DFT results

With PBE, we obtain for intermetallic BaSn (Cmcm) a calculated band gap Eg of 0.00 eV.
With r²SCAN, we obtain for intermetallic Li2Ac3Rh7 (R-3m) a calculated band gap Eg of 0.00 eV.
With HSE06, we obtain for Cr1 F4 Hg1 O2 (C2) a calculated band gap Eg of 2.71 eV.
With r²SCAN, we obtain for intermetallic LaCoNi4 (Cmmm) a calculated band gap Eg of 0.00 eV.
Calculations on Ac2CuSi2 (Cmcm) with r²SCAN yield a calculated band gap Eg of 0.00 eV.
Calculations on palladium(II) selenide (R-3m) with r2SCAN+rVV10 yield a calculated band gap Eg of 0.00 eV. In experiments on PdSe (P42/m), the band gap is 0.2 eV (thermal gap).
With r²SCAN, we obtain for F5 Te1 Tl1 (P2_1/m) a calculated band gap Eg of 5.24 eV.
Calculations on Tl3TaTe4 (thallium tantalum telluride) (I-43m) with HSE06 yield a calculated band gap Eg of 1.94 eV.
Calculations on Cu2HfTe3 (copper hafnium telluride) (C2/m) with HSE06 yield a calculated band gap Eg of 0.47 eV.
Calculations on SrBi2O6 (strontium bismuth oxide) (P-31m) with r²SCAN yield a calculated band gap Eg of 1.75 eV. As measured, it has an optical gap of 1.93 eV (diffuse reflectance).
With HSE06, we obtain for TiGeO4 (Pnc2) a calculated band gap Eg of 4.17 eV.
With HSE06, we obtain for La3 S3 Sb1 (P2_13) a calculated band gap Eg of 1.49 eV.
Calculations on TlCuWS4 (thallium copper tungsten sulfide) (I-4) with HSE06 yield a calculated band gap Eg of 2.15 eV.
Calculations on SrBe2N2 (I4/mcm) with HSE06 yield a calculated band gap Eg of 3.13 eV.
With HSE06+D3, we obtain for ZnPo (F-43m) a calculated band gap Eg of 0.62 eV.
Calculations on LiAg2I3 (lithium silver iodide) (Imm2) with HSE06 yield a calculated band gap Eg of 3.22 eV.
Calculations on beta-lithium orthotantalate with HSE06 yield a calculated band gap Eg of 6.22 eV. Experimentally, Li3TaO4 (C2/c) has a smallest direct gap of 4.85 eV (diffuse reflectance).
With HSE06, we obtain for RbCdAlF6 (rubidium cadmium aluminum fluoride) (F-43m) a calculated band gap Eg of 7.48 eV.
With r²SCAN, we obtain for YRhSi3 (I4mm) (no spin) a calculated band gap Eg of 0.00 eV.
With HSE06, we obtain for Ba5W2O11 (barium tungsten oxide) (C2/m) a calculated band gap Eg of 4.24 eV.
Calculations on WO3 (P6mm) with HSE06 yield a calculated band gap Eg of 3.75 eV. When WO3 (P21/c) is measured, the band gap is 2.7 eV (indirect).
With HSE06, we obtain for lithium aluminum oxide (P-3m1) a calculated band gap Eg of 8.15 eV.
With HSE06, we obtain for TlBeF5 (I-4) a calculated band gap Eg of 4.79 eV.
With r²SCAN, we obtain for arsenic(III) oxide (Cc) a calculated band gap Eg of 3.98 eV. As measured, As2O3 (monoclinic, P21/c) has a band gap of 4.0 eV.
With GW (G0W0@r2SCAN), we obtain for BaInAlTe4 (barium indium aluminum telluride) (P4/nbm) (start: r²SCAN) a calculated band gap Eg of 2.27 eV.
With r²SCAN, we obtain for Ra2AlNbO6 (radium aluminum niobium oxide) (Fm-3m) a calculated band gap Eg of 3.43 eV.
Calculations on N2 Nd1 Pa1 Se1 (Pnnm) with HSE06 (remark: 4f levels left out) yield a calculated band gap Eg of 2.18 eV.
Calculations on As1 Nb8 Se1 (P4/nmm) with r²SCAN yield a calculated band gap Eg of 0.00 eV.
Calculations on Na4MgHgF8 (sodium magnesium mercury fluoride) (Immm) with HSE06 yield a calculated band gap Eg of 5.04 eV.
With HSE06, we obtain for KLaTe2 (potassium lanthanum telluride) (R-3m) a calculated band gap Eg of 2.21 eV.
With HSE06+D3, we obtain for Al1 Br1 Se2 Tl2 (Cmme) a calculated band gap Eg of 1.97 eV.
With r2SCAN+rVV10, we obtain for Bi1 Cu1 Se1 Te1 (P6_3mc) a calculated band gap Eg of 0.29 eV.